Calculated properties

[DFT (r2SCAN)] Sc3Pb (space group Pm-3m): mean atomic volume = 23.6 A^3/atom
[DFT (r2SCAN)] MgGeTeO6 (space group P312, no. 149): net spin moment = 0.00 μB/atom
[r2SCAN+rVV10] Cr2BaO3I (space group P2_1/m, no. 11): B0 = 44 GPa
[HSEsol] AgNaS (space group Pnma, no. 62): theoretical minimum direct band gap = 1.01 eV, density ρ = 4.84 g/cm3
[r2SCAN+rVV10] BiMn2UN (space group P2_1/m, no. 11): density ρ = 10.09 g/cm3, formation energy with respect to competing phases = 79 meV per atom, E_coh = 4.69 eV per atom, DOS at the Fermi level = 0.75 per eV per atom
[DFT (PBE)] Cr3P3N8 (space group R-3m): formation energy = -0.30 eV per atom
[DFT (r2SCAN)] Ca3Cu2O4F2 (space group I4/mmm): density ρ = 4.35 g/cm3, formation energy with respect to competing phases = 9 meV per atom, E_coh = 5.08 eV per atom
[an independent-particle absorption spectrum with spin-orbit coupling (PBE, with HSE06's shift)] Hg4SeS3 (space group Pm), gap: HSE06, wavelength: 589, thickness: 500: theoretical optical absorption edge minus bandgap (with SOC) = 0.63 eV, polarization anisotropy of the absorption onset with spin-orbit coupling = 0.13 eV, α_SOC(589 nm) = 0.00 per μm, solar cell efficiency limit η_max at 500 nm absorber thickness including spin-orbit interaction = 5.9 %, refractive index n at 589 nm (with SOC) = 2.94, SOC-included refractive-index anisotropy Δn at 589 nm = 0.567
[DFT (r2SCAN)] Co2GeSi2 (space group P-3m1, no. 164): density ρ = 6.69 g/cm3, E_coh = 4.71 eV per atom, DOS at the Fermi level = 0.346 per eV per atom
[DFT (r2SCAN)] Al4GaCoZr (space group P4/mmm, no. 123): density ρ = 4.91 g/cm3, E_coh = 4.44 eV per atom, DOS at the Fermi level = 0.275 per eV per atom
[DFT (PBE)] Bi2O3 (space group P4_2/nmc, no. 137): formation energy = -1.17 eV per atom [experimental value: Bi2O3 (P21/c): formation enthalpy -573.9 kJ/mol, or -1.19 eV/atom]
[DFT (r2SCAN)] Cs3BP2 (space group C2/c): mean atomic volume = 38.9 A^3/atom [experimental value: volume 36.78 Å³/atom (diffraction)]
[DFT (r2SCAN)] CsRuO3 (space group P63/mmc): net spin moment = 0.60 μB/atom
[DFT (r2SCAN)] RhZrB (space group P6_3/mmc, no. 194): mean atomic volume = 14.5 A^3/atom
[r2SCAN+rVV10] Pt3Rb2Se4 (space group Fddd, no. 70): density ρ = 7.43 g/cm3, formation energy with respect to competing phases = 13 meV per atom, E_coh = 4.19 eV per atom
[DFT (r2SCAN)] PbSb2Te4 (space group R-3m): net spin moment = 0.00 μB/atom
[r2SCAN+rVV10] BeCs4P2 (space group C2/m, no. 12): net spin moment = 0.00 μB/atom
[r2SCAN, Reuss's bound at 300 K] NaGa4 (space group I4/mmm): r2SCAN Reuss-averaged bulk modulus at room temperature = 46.4 GPa
[a learned potential, which relaxed it where DFT didn't] Ni6GeSbTe (space group P3m1, no. 156): MLIP-relaxed volume = 14.82 A^3/atom, formation energy after relaxation with a machine-learned potential only = -0.215 eV per atom, E_hull (ML potential only, no DFT relaxation) = 88 meV per atom
[r2SCAN+rVV10] BePt2Ti2Si (space group Pmc2_1, no. 26), no spin: mean atomic volume = 13.9 A^3/atom
[DFT (r2SCAN)] Ni4CoO4(PO4) (space group I-4m2): formation energy = -1.47 eV per atom
[hybrid DFT (HSE06)] Cs2SbCl6 (space group C2/m): theoretical minimum direct band gap = 0.98 eV
[DFT (r2SCAN)] Ga8CeRb (space group Cmmm, no. 65): density ρ = 6.18 g/cm3, formation energy with respect to competing phases = 14 meV per atom, E_coh = 3.08 eV per atom
[DFT (r2SCAN)] monoclinic wolframite NbScO4: formation energy = -3.36 eV per atom
[DD-r2SCANH with spin-orbit coupling] YO2H2F (space group P-1, no. 2): energy by which the lowest direct gap exceeds the band gap with the DD-r2SCANH functional = 0.02 eV
[r2SCAN+rVV10] CaSrCs2Br6 (space group C2/m, no. 12): net spin moment = 0.00 μB/atom
[DFT (r2SCAN)] MnYSi (space group I4/mmm, no. 139): density ρ = 4.89 g/cm3, E_coh = 4.63 eV per atom, DOS at the Fermi level = 0.615 per eV per atom
[r2SCAN+rVV10] AgBeBO3 (space group P21): formation energy = -2.02 eV per atom
[r2SCAN+rVV10] Cs2Pa(O2)F5 (space group P1): formation energy = -3.24 eV per atom
[DFT (r2SCAN)] AcI3 (space group I4/m, no. 87): density ρ = 4.77 g/cm3, E_coh = 3.64 eV per atom
[a learned potential, which relaxed it where DFT didn't] CoCaLiO6H6 (space group P1, no. 1): MLIP-relaxed volume = 7.91 A^3/atom, formation energy after relaxation with a machine-learned potential only = -1.577 eV per atom, E_hull (ML potential only, no DFT relaxation) = 50 meV per atom
[r2SCAN+U] FeMnF6 (space group P4/mmm, no. 123): mean atomic volume = 14.3 A^3/atom